DFT results

* Sc3InAl2N6 in P-3m1, on the lattice of Sc3GaAl2N6: DD-RSH-CAM computed electronic band gap 2.64 eV
* SrCdBiF in P4/nmm, +2% uniaxial strain along [110]: r2SCAN+D3(BJ)-ATM strain energy 1.284 meV per atom, longitudinal stress in uniaxial tension (+) or compression (−) 0.842 GPa
* LaTi2PdAu in I4mm, on the lattice of LaTi2PdRh: r2SCAN meta-GGA (remark: without LO-TO splitting) maximum zone-center phonon frequency (no LO-TO splitting) 269 cm-1
* MgLa2Y in P4mm, -1.6% biaxial strain in the (001) plane: r2SCAN meta-GGA density of states within about 0.2 eV of the Fermi energy 1.244 states/eV per atom, Fermi-surface average of vF 2.942 10⁵ m/s, strain energy 1.241 meV per atom, mean in-plane stress σ∥ (positive = tensile) -0.367 GPa
* Ag2Ga2SSe3 in C2: r2SCAN+rVV10 cell volume per atom 23.4 Å³/atom
* Ir4Cd4AlB in C2/m: PET-OMAD-S (machine-learned potential) softest optical mode frequency at q = 0 (negative if unstable) 51.89 cm-1
* Cu6In2N in Fm-3m: DFT (PBEsol) formation energy per atom 0.18 eV atom⁻¹
* ZnO in R3m: r2SCAN meta-GGA lattice constant a 3.226 Å, length of lattice vector c 31.42 Å, density 5.725 g/cm3, mean nearest-neighbor separation 1.971 Å [expt.: ZnO (zincite, P63mc): density 5.675 g/cm³ (298 K, theoretical, from X-ray diffraction)]
* copper(I) tetrabromoaluminate in I-4: PET-MAD-S 1.6 (machine-learned potential) cell volume per atom 29.5 Å³/atom [expt.: CuAlBr4 (P-42c): volume 29.04 Å³/atom (293 K, diffraction)]
* TiNbAl6 in P4/mmm: WC cell volume per atom 15.7 Å³/atom
* TiRhAg2 in I4/mmm, at 3 GPa: HSE06 hybrid DFT computed electronic band gap 0.00 eV
* SrGeP2O8 in C2/m, -1% uniaxial strain along [010]: HSE06 hybrid DFT computed electronic band gap 6.54 eV
* K2PtSe2 in Cmc2_1, on the lattice of K2PtS2: r2SCAN meta-GGA (remark: without LO-TO splitting) maximum zone-center phonon frequency (no LO-TO splitting) 241 cm-1
* ScSbSe3 in P2_1/m: r2SCAN meta-GGA effective mass of electrons 0.57 m_0
* Zn5S4Te in P3m1, -3% uniaxial strain along [1-100]: Stillinger-Weber (force field) cell volume per atom 21.6 Å³/atom
* Ag2SnGeCl6 in R3: HSE06+BSE electron–hole binding energy of the lowest direct excitonic state 0.999 eV, lowest dipole-allowed exciton energy 3.698 eV, refractive index at 589 nm including excitonic effects 2.095